We ran PBEsol on KCaBr3 (Cmcm) (-2.25% (001) biaxial strain, out-of-plane dimension fixed) and found that its lowest optical phonon at the zone centre (negative if imaginary) is 41.20 cm⁻¹.

We ran r2SCAN on Y2ZnFe3 (R-3m) (remark: doubtful) and found that its formation energy is 0.00 eV per atom.

When Sr8RuIr3 (Pm-3m) (+2% uniaxial deformation along [111], cell otherwise fixed) is calculated with HISS, the density of states within about 0.4 eV of the Fermi level is 0.596 states/eV per atom, the energy relative to the unstrained cell is 1.673 meV/atom and the uniaxial stress, positive in tension is 0.870 GPa.

When Y3SeS2F3 (R32) is calculated with HSE06, the volume is 17.2 Å³ per atom.

When inverse Heusler Fe2CoSi (F-43m) is calculated with PET-OMat-S (machine-learned potential), the formation energy is -0.37 eV per atom.

When CuAgO (Cmcm) is calculated with PBEsol+D3 (remark: doubtful: it includes the strain energy of another functional's geometry), the energy of mixing from Cu2O and Ag2O in the Cmcm structure is -166.2 meV/atom.

When Y2HfN3 (I4/mmm) is calculated with MACE-MPA-0 (machine-learned potential), the volume is 13.6 Å³ per atom.

Experimentally, WB (β, orthorhombic Bf CrB-type, Cmcm) has a band gap of 0 eV (metallic, no gap). When WB (P2_1/m) is calculated with HSE06, the theoretical band gap is 0.00 eV.

We ran BEEF-vdW on MnFe2Pt (R-3m) (at the lattice parameters of MnFe2Ni) and found that its density of states within about 0.2 eV of the Fermi level is 1.145 states/eV per atom, its mean Fermi velocity is 2.502 10⁵ m/s, its spin polarisation near the Fermi level is 4.73 % and its largest spin moment on one atom is 2.766 μB.

When NbTiSi4 (C2/m) is calculated with r2SCAN, the density of states within about 0.2 eV of the Fermi level is 0.439 states/eV per atom, the Drude plasma energy (mean over directions) is 5.452 eV and the resistivity times mean free path, ρλ (mean over directions) is 11.04 10⁻¹⁶ Ω m².

When MgCd2ZnS2O2 (Pm) is calculated with MACE-MPA-0 (machine-learned potential), the shear modulus (Hill average) is 22.42 GPa, the Young's modulus (Hill average) is 61.36 GPa, the highest zone-centre vibration of the computed cell is 514.8 cm⁻¹, the energy of mixing from MgCd2ZnO4 and MgCd2ZnS4 in the Pm structure is -7.501 meV/atom, the Poisson's ratio (Hill average) is 0.368 and the longitudinal speed of sound in a polycrystal is 4.856 km/s.

As measured, Pd (Fm-3m) has a shear modulus of 43 GPa (polycrystal, coarse-grained, fully dense), a Young's modulus of 117 GPa (99.5% purity), a C11 of 234.1 GPa (0 K, low-temperature limit) and a C12 of 176.1 GPa (0 K, adiabatic). When Pd (Fm-3m) is calculated with PBEsol, the density of states within about 0.2 eV of the Fermi level is 2.199 states/eV per atom, the mean Fermi velocity is 3.002 10⁵ m/s, the shear modulus (Hill average) is 54.05 GPa, the Young's modulus (Hill average) is 149.1 GPa, the elastic constant C11 is 247.2 GPa and the elastic constant C12 is 184.2 GPa.